Computed values

[DFT-r2SCAN] Ag2Cu2Te4Ti (space group I-42m) (remark: without LO-TO splitting): highest Γ-point phonon frequency = 274 cm⁻¹
[DFT-PBEsol] rock-salt PbSe (space group Fm-3m), -2.4% biaxial strain in the (110) plane: lowest optical-branch frequency at the BZ center (negative for an imaginary mode) = 48.40 cm⁻¹
[r2SCAN+D3(BJ)] tellurium disulfide (TeS2) (space group P-3m1), under biaxial strain of +3% in the (0001) plane: strain perpendicular to the (0001) plane = -2.761 %
[PBEsol+DMFT] nickel ditelluride (NiTe2) (space group Pnnm): long-time d-shell moment in the paramagnet (maximum over sites) = 0.121 μB, maximum instantaneous local moment of a d shell = 1.010 μB, quasi-particle mass in units of the bare band mass = 1.253
[HSE06@PBE] cubic perovskite cesium cadmium chloride: calculated smallest valence-to-conduction band gap at the same k-point = 3.611 eV; vs measured: CsCdCl3 (P63/mmc): optical gap = 4.75 eV (optical absorption)
[PET-MAD-S 1.6 (machine-learned potential)] SrCaNI (space group P63mc) (remark: without LO-TO splitting): highest Γ-point phonon frequency = 450 cm⁻¹
[DFT-HSE06] AgAs3 (space group R-3m): average volume per atom = 20 Å³/atom
[MACE-MPA-0+D3(BJ) (machine-learned potential)] fluorite-type SrCl2 (space group Fm-3m), -2.4% uniaxial strain along [110]: average volume per atom = 28 Å³/atom; vs measured: unstrained SrCl2 (Fm-3m): volume = 28.23 Å³/atom (diffraction)
[DFT-r2SCAN] GaAl2N3 (space group Imm2), +1% biaxial strain in the (001) plane: E_strain = 1.785 meV per atom, average in-plane stress (tensile positive) = 2.817 GPa
[PET-MAD-S 1.6 (machine-learned potential)] AlInTeS5 (space group P1), on the lattice of InGaTeS5: lowest optical-branch frequency at the BZ center (negative for an imaginary mode) = 53.26 cm⁻¹
[DFT-HSE06] Hf2RuPd (space group Fm-3m): calculated band-gap energy = 0.0 eV
[HSE06+D3] ordered Mg0.25Cd0.75At2 (space group I-42m): ρ_calc = 6.252 g/cm^3, average nearest-neighbor distance ⟨dNN⟩ = 2.868 Å, lattice constant a = 6.337 Å, unit-cell edge length c = 27.00 Å, average distance between Mg and its 4 nearest neighbours = 2.833 Å, average distance between Cd and its 4 nearest neighbours = 2.895 Å
[AM05] CuIrMg4 (space group I422): formation energy from the elements = -0.2 eV per atom
[DFT-PBEsol] Mo3Nb2Ta (space group Cmmm): longitudinal wave velocity of the polycrystalline aggregate = 5.566 km/s, shear sound speed (polycrystalline) = 2.708 km/s, Debye temperature from elastic constants = 357.3 K
[rev-vdW-DF2] h-boron nitride (space group P6_3/mmc), under biaxial strain of -2.4% in the (0001) plane: E_strain = 37.03 meV per atom, average in-plane stress (tensile positive) = -29.00 GPa
[DFT-r2SCAN] Pt4Ru2Sc3Zr3 (space group I4/mmm): mean density of states in a window of roughly ±0.4 eV centred on EF = 0.590 states/eV per atom, maximum phonon frequency at Γ (simulation cell) = 272.4 cm⁻¹